Calculated properties

DFT-PBE run on ScV4N5 in P4/mmm, neutral N vacancy (4-fold site), 30-atom cell, from the pure elements (remark: doubtful: it includes the strain energy of another functional's geometry) finished: defect formation energy = 2.75 eV
DFT-PBE run on Ni2MnPt2CoFe2 in C2/m, #12 finished: density = 11.86 g/cm³, mean distance to the nearest neighbour = 2.614 Å, lattice constant a = 9.037 Å, lattice constant b = 5.321 Å, lattice constant c = 5.229 Å, β of the conventional cell = 125.2 °
PBE+D3(BJ) run on GaInN2 in P3m1, #156, neutral v(In) defect (site 2 of 3), 36-atom simulation cell finished: net spin moment of the cell = 3 μB, largest spin moment on one atom = 0.697 μB
DFT-PBEsol run on NaCl-type sodium iodide finished: energy of formation = -1.42 eV per atom [measured: formation enthalpy -287.9 kJ/mol, or -1.492 eV/atom (298 K, thermochemical table)]
DFT-PBEsol run on chalcopyrite SnMgAs2, neutral v(As) defect, 32-atom simulation cell finished: mean outward shift of the defect site's first shell of neighbours = -0.027 Å, largest shift of a host atom = 0.378 Å
SevenNet-0 (machine-learned potential) run on lithium orthotitanate in Cmcm, #63, neutral O(i) defect, relative to the pure elements, supercell of 36 atoms finished: defect formation energy = 0.77 eV
DFT-PBE run on Zn3Mn(0001) surface in P6_3/mmc, #194, 8.7 Å thick finished: largest spin moment on one atom = 3.686 μB
DFT-PBE run on Sn4PbSeTe4 in I4mm, #107 finished: volume = 32.8 Å³ per atom
DFT (r2SCAN) run on Pt2GeSi in Pmc2_1, #26, neutral v(Pt) defect (next to 4 Ge, 4 Pt and 2 Si), relative to the pure elements, supercell of 32 atoms (remark: doubtful: it includes the strain energy of another functional's geometry) finished: defect formation energy = 1.10 eV
PBE+D3(BJ) run on Mo2W2Se7Te in P3m1, #156, neutral v(Mo) defect (next to 6 Se), 36-atom simulation cell finished: mean outward shift of the defect site's first shell of neighbours = -0.018 Å, largest shift of a host atom = 0.051 Å
DFT-PBEsol run on Pd2Rh(0001) surface in P-3m1, #164, 6.7 Å thick finished: density of states within about 0.2 eV of the Fermi level = 1.958 states/eV per atom
DFT-PBE run on LiB2C4 in Cmmm, #65 finished: lattice constant a = 4.575 Å, lattice constant b = 7.866 Å, lattice constant c = 3.700 Å
DFT (LDA) run on Hg2PBr in R3m, #160 finished: density of states within about 0.2 eV of the Fermi level = 0.142 states/eV per atom
MACE-MPA-0 (machine-learned potential) run on Ga3InP2As2 in Pmm2, #25, neutral v(Ga) defect (next to 2 As and 2 P), +1% equibiaxial strain parallel to (001) ({001} of the underlying tetragonal lattice), 32-atom simulation cell, pure elements as reservoirs finished: defect formation energy = 2.60 eV
PBEsol+D3 run on Bi2Sb2SeTe5 in C2/m, #12 (remark: doubtful: it includes the strain energy of another functional's geometry) finished: energy of formation = -0.17 eV per atom
DFT-PBE run on cubic SrSnO3 in Pm-3m finished: highest zone-centre vibration of the computed cell = 777.8 cm⁻¹